Q: What does sX-LDA give for Sr2Zn2OSe2F2 (I4/mmm)?
A: The calculated minimum direct band gap is 3.268 eV.

Q: What does HSE06 give for BaCaPBr (R-3m)?
A: The calculated minimum direct band gap is 2.891 eV.

Q: What does HSE06 give for Al3PAs2 (P3m1)?
A: The calculated minimum direct band gap is 2.514 eV and the hole effective mass (harmonic mean over directions) is 0.362 mₑ.

Q: What does N12-SX give for SrCa2Bi2 (P-3m1)?
A: The calculated minimum direct band gap is 1.295 eV.

Task: estimate the PBEsol result for ZnMg4Se2Te3 (I-4m2).
Answer: calculated minimum direct band gap 1.555 eV

Q: What does r2SCAN give for Ba2STe (P4/mmm)?
A: The calculated minimum direct band gap is 2.137 eV.

Q: What does HSE06+D3(BJ) give for Se (C2/m)?
A: The calculated minimum direct band gap is 1.126 eV.
When Se (P3221) is measured, the smallest direct gap is 1.95 eV (at an unstated temperature).

Task: estimate the HSE06 result for Ba6STeSe4 (C2/m).
Answer: calculated minimum direct band gap 2.942 eV

Task: estimate the GW (G₀W₀@HSE06) result for tetradymite-type Sb2SeTe2 (R-3m).
Answer: calculated minimum direct band gap 0.379 eV
In the lab, Sb2SeTe2 (R-3m) shows a band gap of 0.34 eV (296 K, optical transmission).

Q: What does r²SCAN0 give for TiSnPtSe6 (P312) (at 6 GPa)?
A: The calculated minimum direct band gap is 1.153 eV.

Q: What does HSE06 give for Ca4HfGe3O12 (P-1)?
A: The calculated minimum direct band gap is 5.044 eV.

Q: What does HSE06 give for ZrTiPt2Si2 (P-4m2) (-2.4% biaxial strain in the (100) plane)?
A: The calculated minimum direct band gap is 1.642 eV.